We ran r2SCAN+rVV10 on a free-standing (010) film of 6 cation layers cut from antipolar orthorhombic (Pbca) ZrO2 (indexed on a 10.1 × 5.3 × 5.1 Å cell, at -3% biaxial strain, bare) (remark: not checked against measurements; the k-mesh can miss a band edge) and found that its ionisation energy (mean of both faces) is 7.86 eV, its electron affinity (mean of both faces) is 3.71 eV and its calculated band gap (counting any surface states) is 4.15 eV.
When the etch step (*Si)2(*SiH)SiF + HF(g) + NH3(g) → (*Si)(*SiH)SiF2 + *SiH + NH3(g) (HF breaking the Si-Si back bond, with NH3 as the proton's relay) on Si(100)(2×1)-H, one H atop each dimer atom (periodic surface cell, 1.18 nm² in area) is calculated with RPBE//r2SCAN+rVV10 (remark: not checked against measurements), the co-adsorption energy of both molecules before reaction (negative if bound) is -0.14 eV, the reaction energy (from the separated reactants to the separated products) is -0.33 eV, the reaction energy (from the separated reactants to the adsorbed products, before desorption) is -0.13 eV and the desorption energy of the gaseous product is -0.20 eV.
We ran HSE06 on r2SCAN geometries on an O atom (bonded to 2 In and 2 Zn at 2.01 to 2.14 Å) in amorphous InGaZnO4 (defect-free, quenched sample 5) (remark: such values missed their lab check; a learned potential made the glass) and found that its quadrupole coupling C_Q of ¹⁷O is -3.44 MHz.
We ran transition-state theory on optB88-vdW//r2SCAN+rVV10 on RuO4 adsorbed on a full inhibitor layer of trimethoxy(propyl)silane (bound by Si(nPr)(OMe)3 + H* → SiC5H13O2* + CH4O; 2.8 per nm²), less one molecule per cell, on amorphous SiO2 with 4.1 OH per nm² (1.45 nm² cell) (remark: not checked against measurements; one patch of a glass that a learned potential made; the slab has a lower form; with estimated vibrations) and found that its Arrhenius activation energy of molecular desorption (250 °C) is 0.66 eV, its log10 of the rate constant of molecular desorption in s⁻¹ (150 °C) is 7.5, its log10 of the rate constant of molecular desorption in s⁻¹ (250 °C) is 9.1 and its log10 of the rate constant of molecular desorption in s⁻¹ (350 °C) is 10.1.
When H2SO4-facilitated water attack on cluster-modeled SiO2 (SiF3-OSi(OH)3) with Si-O bond rupture in an aqueous medium (microsolvated by 3 additional H2O, c(preassociated etchant) = 1 mol/L, associative path) is calculated with PBE0-D3(BJ)/SMD//B3LYP-D4 (remark: this method missed its lab check), the Gibbs energy barrier at 25 °C (largest rise from the reactants or any minimum reached first) is 51.4 kJ/mol and the log10 of the Eyring rate per bond in s⁻¹ (25 °C, 1 mol/L of preassociated etchant) is 3.8.
When CH2C(CH)O adsorbed on the Ru(10-11) surface is calculated with rev-vdW-DF2, the shortest bond from adsorbate C to surface Ru is 2.10 Å, the shortest bond from adsorbate O to surface Ru is 2.06 Å, the longest C-H bond length within the adsorbate is 1.10 Å, the longest C-C bond length within the adsorbate is 1.46 Å and the C-O bond length within the adsorbate is 1.37 Å.
When the gas-phase dissociative ionization e⁻ + PH2(NEtMe) → PH2 + NEtMe⁺ (rearranged) + 2 e⁻ is calculated with r2SCAN-D4//ωB97X-D3(BJ) (remark: not checked against measurements), the thermochemical threshold energy at 0 K is 7.81 eV.
We ran r²SCAN on Si-site P in the (112)[1-10] symmetric tilt GB of MoSi2 (C11b) (solute coverage of 1.22 nm⁻²) (remark: not checked against measurements) and found that its segregation energy from the same sort of site in bulk MoSi2 (negative if bound) (most stable site) is -0.78 eV.
When the Pt(111) slab with a single Al-for-Pt substitution at 2.3 Å depth is calculated with RPBE on rescaled rev-vdW-DF2 geometries (remark: the same calculation in rev-vdW-DF2 missed its lab check on pure metals), the substitution energy (Al taken from solid Al, Pt returned to solid Pt) is -2.99 eV and the segregation energy (from the like site 4.6 Å deep, negative if this site is favored) is -0.14 eV.
Experimentally, AlNi (Pm-3m) has a work function of 4.8 eV (single crystal, (110) face). We ran LDA on rescaled PBEsol geometries on AlNi(301) (#221) (off-axis (100) (Al termination), non-reconstructed, step termination of second-lowest PBEsol energy at midpoint μ, min. coordination 6 at Al, aluminum surplus of 0.5 atoms/period after accounting for bulk and terraces) (remark: not checked against measurements) and found that its work function is 4.33 eV.
When the point defect Mo_i in w-AlN (growth conditions chosen to minimise the dopant's formation energy, Mo chemical potential 0 eV referenced to the element) is calculated with r2SCAN with HSE06 band edges (remark: a lower state may be missing; not checked against measurements), the formation energy with Fermi level at valence band top (charge +1) is 6.32 eV and the formation energy with Fermi level at valence band top (charge 0) is 10.04 eV.
We ran HSE06 on r2SCAN+rVV10 geometries on titanium-doped Hf0.5Zr0.5O2 in the polar Pca2_1 phase, Ti on 6.25% of cation sites ((111)-oriented film at -1% epitaxial strain, biaxial, one Hf15Zr15Ti2O64 special quasirandom structure, uniform switching through the Pbcm phase, oxygen ions passing through the cation planes) and found that its calculated band gap (at the transition state) is 4.77 eV.